First-principles data

formula & symmetry & system & method & remark & result & measured \\
\hline
MgZn & Pm-3m & at 7.5 GPa & LDA & without LO-TO splitting & highest zone-center phonon frequency 274 cm⁻¹ & - \\
Sc2AlN3 & C2/m & - & r2SCAN & - & lattice constant a 9.768 Å; lattice constant b 4.393 Å; lattice constant c 6.178 Å; density 4.199 g/cm³; mean distance to the nearest neighbour 2.119 Å; β of the conventional cell 108.5 ° & - \\
trigonal Te & P3$_{1}$21 & (0001) biaxial strain, ε = -3% & PBE+D3(BJ) & - & volume 30.6 Å³ per atom & unstrained Te (P3121): volume = 33.94 Å³/atom (diffraction) \\
In$_{2}$AlAs$_{3}$ & P3m1 & lattice parameters set to In$_{2}$AlP$_{3}$ values & GLLB-SC & - & theoretical smallest direct gap 1.570 eV & - \\
HfCoSi$_{4}$ & Amm2 & lattice parameters set to HfTiSi$_{4}$ values & PBEsol & - & density of states within about 0.2 eV of the Fermi level 0.553 states/eV per atom & - \\
Pd & Fm-3m & - & GFN1-xTB (tight binding) & - & elastic constant C11 148.5 GPa; elastic constant C12 150.0 GPa; elastic constant C44 17.39 GPa & C11 = 222.13 GPa (single crystal, 293 K, ultrasonic), C12 = 176 GPa (cubic, single crystal, 298 K, adiabatic), C44 = 71.2 GPa (single crystal) \\
LaNbO$_{4}$ & P$\bar{4}$m2 & - & PET-OMat-S (machine-learned potential) & - & volume 12.9 Å³ per atom & LaNbO4 (C2/c): volume = 13.95 Å³/atom (diffraction) \\
TaVO$_{5}$ & I4mm & - & PBE & - & formation energy -2.42 eV per atom & - \\
TiSi & Cmmm & +2% uniaxial deformation along [100] & PBEsol & - & density of states within about 0.2 eV of the Fermi level 0.528 states/eV per atom; uniaxial stress, positive in tension 2.002 GPa & - \\
Ta$_{2}$O$_{5}$ & I4/mmm & - & LDA & - & lattice constant a 5.221 Å; lattice constant c 9.562 Å; density 5.629 g/cm³; mean distance to the nearest neighbour 1.900 Å & Ta2O5 (phase not stated): density = 8.2 g/cm³ (printed as specific gravity) \\
TaNbS$_{5}$ & Amm2 & under 1.5 GPa & PBE & - & lattice constant a 4.745 Å; lattice constant b 4.885 Å; lattice constant c 14.63 Å; density 4.252 g/cm³; mean distance to the nearest neighbour 2.380 Å; shortest distance from S to its first shell of neighbours 2.337 Å & - \\
InTe & R3m & lattice parameters set to InSe values & PBE+D3(BJ) & without LO-TO splitting & highest zone-center phonon frequency 237 cm⁻¹ & - \\
LiCaSn$_{2}$ & F$\bar{4}$3m & - & RPBE & - & formation energy -0.28 eV per atom & - \\
tetragonal rutile SnO$_{2}$ & - & - & PW91 & - & theoretical smallest direct gap 0.964 eV & band gap = 3.5 eV (approximate) \\
ZrNbC$_{2}$ & P4/mmm & lattice parameters set to TiNbC$_{2}$ values & r2SCAN & - & density of states within about 0.2 eV of the Fermi level 0.269 states/eV per atom; mean Fermi velocity 7.543 10⁵ m/s & - \\
wurtzite InN & - & - & PBEsol+D3 & - & bulk modulus 142 GPa & bulk modulus = 125 GPa (wurtzite, X-ray diffraction) \\